First-principles data

- BaSiO2(OH)2 (Fdd2): DFT (r2SCAN) enthalpy of formation -2.41 eV per atom
- KSnAs (P63mc): DFT (r2SCAN) mean atomic volume 32.0 Å3/atom; vs experimental value: volume 31.21 Å³/atom (diffraction)